DFT results

r2SCAN0 gives a N substitutional on O (site 6 of 7) in TaLa₃O₇ in P-1 (site fraction 1/28) a calculated largest eigenvalue gap in the neighborhood of the Fermi level of 3.924 eV, a calculated highest occupied to lowest unoccupied eigenvalue gap of 3.924 eV, a cell spin magnetic moment of 1 μB and a largest local magnetic moment (spin contribution) of 0.757 μB. In the lab, undoped TaLa3O7 (orthorhombic weberite, Cmcm) shows a band gap of 4.6 eV.
DFT-LDA predicts that neutral Ga on the Ag site in GaZnAgSe₃ in Cm (supercell size: 36 atoms, reference: pure elements) (remark: doubtful: it includes the strain energy of another functional's geometry) has an energy of formation of 0.62 eV.
GGA-PBEsol gives Ni₂Nb in I4/mmm a compression modulus of 222 GPa.
GGA-PBEsol gives InAl₂As₃ in Cmc2₁ a reciprocal of the direction-averaged inverse hole effective mass of 0.207 m0, a Voigt–Reuss–Hill shear modulus of 33.84 GPa, an aggregate Young's modulus Y (VRH) of 86.82 GPa, an energy relative to the composition-weighted average of InAs and AlAs in their P63mc forms of -0.969 meV atom⁻¹, a Poisson's ratio (Voigt–Reuss–Hill average) of 0.283 and an estimated Vickers hardness (empirical correlation) of 5.109 GPa.
HSE03+SOC predicts that Ta₂Zr₄C₅ in C2/m has a calculated bandgap energy of 0.00 eV.
r²SCAN predicts that a Ge substitutional on As (site 1 of 2) in Ga₄As₃Bi in C2 (site fraction 1/18) has a length of lattice vector a of 8.282 Å, a lattice parameter b of 11.76 Å, a unit cell dimension c of 4.095 Å, an average bond length at the dopant site (4 nearest neighbors) of 2.446 Å and a ΔV_atom/V_atom of -0.099 %.
OFR2 predicts that a neutral vacant Al site (site 1 of 6) in Al₆AsSb₅ in Cm (simulation box of 48 atoms) has a calculated largest eigenvalue gap in the neighborhood of the Fermi level of 0.756 eV and a calculated highest occupied to lowest unoccupied eigenvalue gap of 0.000 eV.
r²SCAN predicts that AgInSe₂ (AISe) in R-3m has a V/N of 22.6 Å^3/atom. In experiments on AgInSe2 (I-42d), the volume is 27.00 Å³/atom (diffraction).